Q: What does r2SCAN+D3(BJ) give for Janus SnSSe in P3m1?
A: The formation enthalpy is -0.51 eV atom⁻¹.

Task: estimate the DFT (PBE) result for Sr2OCl2 in Cmmm.
Answer: formation enthalpy -2.46 eV atom⁻¹

Task: estimate the DFT (PBE) result for GeTiO4 in P-6m2.
Answer: formation enthalpy -2.26 eV atom⁻¹

Task: estimate the PET-MAD-S 1.6 (machine-learned potential) result for SnS in P6_3/mmc (remark: doubtful: it includes the strain energy of another functional's geometry).
Answer: formation enthalpy -0.35 eV atom⁻¹
Measurements on SnS (Pnma) find a formation enthalpy of -100 kJ/mol (298 K).

Q: What does DFT (PBEsol) give for Ti3ZrSi2Ge2 in Pmmm?
A: The formation enthalpy is -0.56 eV atom⁻¹.

Q: What does PBE+U give for NaPdMnF6 in P42nm?
A: The formation enthalpy is -2.39 eV atom⁻¹.

Q: What does SevenNet-l3i5 (machine-learned potential) give for WRuCN in P6_3mc?
A: The formation enthalpy is 0.24 eV atom⁻¹.

Task: estimate the PET-OMat-S+D3(BJ) (machine-learned potential) result for h-ScN in P6_3/mmc (wurtzite-type initial configuration).
Answer: formation enthalpy -1.98 eV atom⁻¹
In the lab, ScN (Fm-3m) shows a formation enthalpy of -68 kcal/mol, or -1.47 eV/atom (298 K).

Q: What does SevenNet-l3i5 (machine-learned potential) give for LiBrF6 in R-3 (remark: doubtful: it relaxed to a cell whose proportions differ from the given one's by over 8%)?
A: The formation enthalpy is -1.46 eV atom⁻¹.

Q: What does PET-OMAD-S (machine-learned potential) give for Mg2Zn2SeTe3 in R3m?
A: The formation enthalpy is -0.70 eV atom⁻¹.

Q: What does r2SCAN meta-GGA give for CrCuSeTe in P3m1 (remark: doubtful: it includes the strain energy of another functional's geometry)?
A: The formation enthalpy is -0.33 eV atom⁻¹.

Q: What does DFT (PBEsol) give for TiVGe2 in Cmmm?
A: The formation enthalpy is -0.34 eV atom⁻¹.

Task: estimate the SCAN result for SnGeSi6 in R3m (remark: doubtful: it includes the strain energy of another functional's geometry).
Answer: formation enthalpy 0.09 eV atom⁻¹

Q: What does DFT-LDA give for Sr2HfZrO6 in P4/mmm?
A: The formation enthalpy is -3.88 eV atom⁻¹.

Q: What does DFT-LDA give for InSnBr3 in Pnma?
A: The formation enthalpy is -0.98 eV atom⁻¹.

Task: estimate the r2SCAN+D3(BJ) result for WMo3S6Se2 in Pmm2.
Answer: formation enthalpy -0.96 eV atom⁻¹

Task: estimate the DFT (PBEsol) result for HfGe3O8 in Cmmm (remark: doubtful: it includes the strain energy of another functional's geometry).
Answer: formation enthalpy -2.09 eV atom⁻¹

Q: What does PBE+D3 give for BiSbS3 in Cm?
A: The formation enthalpy is -0.32 eV atom⁻¹.

Task: estimate the DFT (PBEsol) result for SnC2O6 in C2.
Answer: formation enthalpy -1.16 eV atom⁻¹

Task: estimate the DFT (PBE) result for ScLu2AlO6 in R3.
Answer: formation enthalpy -3.41 eV atom⁻¹

Q: What does DFT-LDA give for In3AgNi2 in Cmmm?
A: The formation enthalpy is -0.16 eV atom⁻¹.

Task: estimate the DFT (PBEsol) result for cubic TiPbO3 in Pm-3m (Pm-3m starting model).
Answer: formation enthalpy -2.40 eV atom⁻¹
In experiments on TiPbO3 (macedonite, P4mm), the formation enthalpy is -2.4847 eV/atom (298.15 K).

Task: estimate the DFT (PBE) result for HfSiO4 in P-4m2.
Answer: formation enthalpy -2.59 eV atom⁻¹
As measured, HfSiO4 (I41/amd) has a formation enthalpy of -2050 kJ/mol (powder, 298 K, drop solution calorimetry).

Task: estimate the DFT (PBE) result for GeSnSTe in P4/mmm.
Answer: formation enthalpy -0.17 eV atom⁻¹